First-principles data

InPd2Y (#194)
functional: r2SCAN
average volume per atom: 20 Å3/atom

Nb3ScC4 (#221)
functional: r2SCAN
average volume per atom: 11 Å3/atom

Mo2AsPTe2 (#186), spin polarisation off
functional: r2SCAN+D4
average volume per atom: 22 Å3/atom

Ga5Sc3O12 (#7)
functional: r2SCAN
average volume per atom: 11 Å3/atom

AuK5P2 (#194)
functional: r2SCAN+rVV10
average volume per atom: 32 Å3/atom
experimental value: volume = 32.18 Å³/atom (diffraction)

GaNaCs2Sb2 (#72)
functional: r2SCAN+rVV10
average volume per atom: 37 Å3/atom

KLiTe (P4/nmm)
functional: r2SCAN+rVV10
average volume per atom: 29 Å3/atom
experimental value: volume = 30.12 Å³/atom (diffraction)

CdLi2SiTe4 (#121)
functional: HSE06
average volume per atom: 30 Å3/atom

zeta-Ta4C3
functional: r2SCAN
average volume per atom: 12 Å3/atom

PtMgLiSb (#216)
functional: r2SCAN
average volume per atom: 17 Å3/atom

NaSi2BO6 (#78)
functional: PBEsol
average volume per atom: 12 Å3/atom

BaNaSb (#189)
functional: r2SCAN+rVV10
average volume per atom: 35 Å3/atom

GaAuHf (#186)
functional: r2SCAN
average volume per atom: 18 Å3/atom

cubic perovskite ThSrO3
functional: r2SCAN+rVV10
average volume per atom: 19 Å3/atom

HBO2 (#4)
functional: r2SCAN
average volume per atom: 7 Å3/atom
experimental value: HBO2 (P21/c): volume = 8.88 Å³/atom (diffraction)

PdCs2I2Cl4 (#139)
functional: r2SCAN
average volume per atom: 34 Å3/atom
experimental value: volume = 33.15 Å³/atom (diffraction)

LiInTe2 (P-4m2)
functional: r2SCAN+rVV10
average volume per atom: 32 Å3/atom

SnBaLi2Se4 (#121)
functional: r2SCAN
average volume per atom: 27 Å3/atom

MgNa2H4 (#64)
functional: r2SCAN+rVV10
average volume per atom: 12 Å3/atom

Nb6Ba3Si4O26 (#157)
functional: PBE0
average volume per atom: 14 Å3/atom
experimental value: Nb6Ba3Si4O26 (P-62m): volume = 14.04 Å³/atom (diffraction)

GaAgSiS4 (#82)
functional: r2SCAN
average volume per atom: 22 Å3/atom

Ga2ZnNb (#139)
functional: r2SCAN
average volume per atom: 16 Å3/atom

CdBr2F8 (#124)
functional: r2SCAN+rVV10
average volume per atom: 16 Å3/atom

AlPd3Ca2 (#166)
functional: r2SCAN
average volume per atom: 19 Å3/atom

Tl2I4O3 (Cm)
functional: r2SCAN+rVV10
average volume per atom: 29 Å3/atom

KCuZnTe2 (I-4m2)
functional: r2SCAN+rVV10
average volume per atom: 27 Å3/atom

BeCl2 (#115)
functional: r2SCAN+rVV10
average volume per atom: 19 Å3/atom
experimental value: BeCl2 (Ibam): volume = 22.58 Å³/atom (diffraction)

Hg2Au2AcCs (#164)
functional: r2SCAN
average volume per atom: 33 Å3/atom

RhKO2 (#166)
functional: r2SCANh
average volume per atom: 12 Å3/atom

wolframite-type MgWO4 (P2/c)
functional: r2SCAN+rVV10
average volume per atom: 11 Å3/atom
experimental value: volume = 10.98 Å³/atom (diffraction)

Al2NaKTe4 (#97)
functional: r2SCAN+rVV10
average volume per atom: 30 Å3/atom

In4Th3 (#148)
functional: PBE
average volume per atom: 29 Å3/atom